At the GGA-PBEsol level, RuCo2Ni2Si10 (R3m) shows a formation energy of -0.51 eV per atom. According to TPSS, L12 VPd3 (uniaxial strain ε = +3% along [001]) (remark: doubtful) has a mean Fermi velocity ⟨vF⟩ of 2.290 10⁵ m/s. At the r²SCAN level, an ultrathin sheet of AgSbGa2S5 (biaxial strain ε∥ = +1%) shows an avg. NN distance rNN of 2.392 angstrom, a separation of the outermost nuclei along the surface normal of 12.56 angstrom, a shortest center-to-vertex distance in the Sb coordination polyhedron of 2.703 angstrom and a maximum distance from Sb to its first-shell neighbors of 2.819 angstrom. At the r²SCAN level, Ba2SbTaO6 (R-3) (P = 6 GPa) (remark: doubtful) shows a harmonic average of the effective mass of holes over crystal directions of 0.323 m_0. According to rVV10, C16H6N4O4 (P21) (P = 1.5 GPa) has a cell volume per atom of 9.8 A^3/atom. Measurements on C16H6N4O4 (P21) at ambient pressure find a volume of 10.83 Å³/atom (100 K, diffraction). At the r²SCAN+D3(BJ)-ATM+SOC level, Ba3Sr3Ir3Al2Ga (Cm) (-1.6% uniaxial strain along [010]) shows an electronic density of states near the Fermi level (within about 0.4 eV) of 0.758 states/eV per atom. At the PET-MAD-S 1.6+D3(BJ) (machine-learned potential) level, Cd5Hg2STe6 (Cm) shows a cell volume per atom of 33.1 A^3/atom. According to HSE06, La3FeO6 (Cmc21) (magnetic ordering: ferromagnetic) has a magnetic moment of 0.50 Bohr magnetons per atom. According to HSE06, α-UO3 (P-3m1) has a cell volume per atom of 12.5 A^3/atom. Experimentally, UO3 (Pm-3m) has a volume of 18.06 Å³/atom (diffraction). At the r²SCAN level, Cu2HgSnS4 (I-42m) (biaxially strained by -1% in the (001) plane) shows a lattice parameter a of 5.533 angstrom, a length of lattice vector c of 11.07 angstrom, a crystallographic density Dx of 5.628 g cm⁻³, an avg. NN distance rNN of 2.351 angstrom, a shortest center-to-vertex distance in the Sn coordination polyhedron of 2.440 angstrom and a maximum distance from Sn to its first-shell neighbors of 2.440 angstrom. Measurements on unstrained Cu2HgSnS4 (tetragonal, I-42m) find a = 5.58 Å and a density of 5.56 g/cm³. At the HSE06 level, zinc-blende gallium(III) antimonide (F-43m) shows a calculated bandgap energy of 0.62 eV. When it is measured, the band gap is 0.7 eV (cubic, 300 K). According to r²SCAN, Rb2PdS2 (Cmc21) (remark: without LO-TO splitting) has an ω_max(Γ) of 319 cm^-1. According to GGA-PBEsol, CuAg2VS3Se (Cm) (remark: doubtful) has an ε(0) of 7.3. According to r²SCAN, RuMoN2 (R-3m) has a cell volume per atom of 9.9 A^3/atom. According to GGA-PBEsol, an ultrathin sheet of Re2MoS6 has an electron work function of 4.26 eV. According to rev-vdW-DF2, ZrTaNbMoS8 (Cm) has a cell volume per atom of 19.6 A^3/atom. According to HSE06, CoAgSb6 (R-3) (remark: doubtful: the cell is unstable against strain in DFT) has a C11 of 35.31 GPa, a C12 of 126.4 GPa, a C13 of 47.29 GPa, a C33 of 89.82 GPa and a C44 of 18.41 GPa. At the HSE06 level, MnRu2Ga (R-3m) (biaxially strained by -1.5% in the (10-10) plane) shows a magnetic moment of 0.00 Bohr magnetons per atom. According to PET-OMat-S (machine-learned potential), Rb2PbCl4 (C2/m) (remark: doubtful: it relaxed to a cell whose proportions differ from the given one's by over 8%) has a bulk modulus B0 of 13 GPa. At the GGA-PBEsol level, B2 CoFe (Pm-3m) shows a lattice parameter a of 2.810 angstrom, a crystallographic density Dx of 8.591 g cm⁻³ and an avg. NN distance rNN of 2.433 angstrom. In experiments on CoFe (Pm-3m), a = 2.856 Å (wairauite) and the density is 8.23 g/cm³ (wairauite, calculated from X-ray cell). According to TASK, B5AlN4P2 (R3) has a calculated Eg^dir of 3.187 eV. According to HSE12s, HfAlNbN3 (P-3m1) (P-3m1 order with 33% unlike pairs) has a calculated bandgap energy of 0.00 eV. According to HSE06, TaPd (R-3m) has an electronic density of states near the Fermi level (within about 0.2 eV) of 0.755 states/eV per atom, a mean Fermi velocity ⟨vF⟩ of 5.529 10⁵ m/s, a G_VRH of 54.29 GPa, a modulus of elasticity (Hill average) of 149.6 GPa, a relative energy vs. the P4/nmm polymorph of 331.2 meV atom⁻¹ and a VRH Poisson's ratio of 0.378. At the rev-vdW-DF2 level, MoMn3Te8 (R-3m) shows a formation energy of -0.12 eV per atom.